Computed values

With GGA-PBEsol, we obtain for TaNbCo6Al4 (I4/mmm) (-1.5% biaxial strain in the (001) plane) a volume of 11.8 Å³ per atom.
Calculations on tetragonal Sn$_{4}$YSr (I$\bar{4}$m2, tetragonal) with r²SCAN yield a volume of 30.6 Å³ per atom.
Calculations on orthorhombic InTi (Pnma, orthorhombic) with r2SCAN+D3(BJ) yield a volume of 18.8 Å³ per atom.
With GAM, we obtain for tetragonal CdMgS$_{2}$ (I$\bar{4}$2d, tetragonal) a volume of 24.8 Å³ per atom.
With PET-OMAD-S (machine-learned potential), we obtain for tetragonal Hg$_{3}$SeTe$_{2}$ (I$\bar{4}$m2, tetragonal) ([100] axis strained uniaxially by -2.25%) a volume of 32.4 Å³ per atom.
Calculations on L12 PtFe$_{3}$ with r2SCAN+rVV10 yield a volume of 13.0 Å³ per atom. In the lab, PtFe3 (Pm-3m) shows a volume of 12.97 Å³/atom (diffraction).
With r2SCAN+SOC, we obtain for Ga2Se2Te (I41md) (-1% uniaxial strain along [001]) a volume of 29.0 Å³ per atom. In the lab, unstrained Ga2Se2Te (I41md) shows a volume of 28.26 Å³/atom (diffraction).
With TPSS, we obtain for cubic InPd$_{2}$Mn (Fm$\bar{3}$m, cubic) (at 10 GPa) a volume of 15.1 Å³ per atom.
With DFT-LDA, we obtain for cubic AlCuRhSc (F$\bar{4}$3m, cubic) a volume of 14.3 Å³ per atom.
Calculations on wurtzite gallium(III) phosphide with r²SCAN yield a volume of 20.3 Å³ per atom. Experimentally, GaP (F-43m) has a volume of 20.24 Å³/atom (diffraction).
With HISS, we obtain for orthorhombic Pt$_{2}$CsFr$_{3}$H$_{4}$ (Amm2, orthorhombic) ((100) biaxial strain, ε = +1.5%) a volume of 28.2 Å³ per atom.
Calculations on Be2Zn2STe3 (Pmm2) with BLYP+D4 yield a volume of 22.9 Å³ per atom.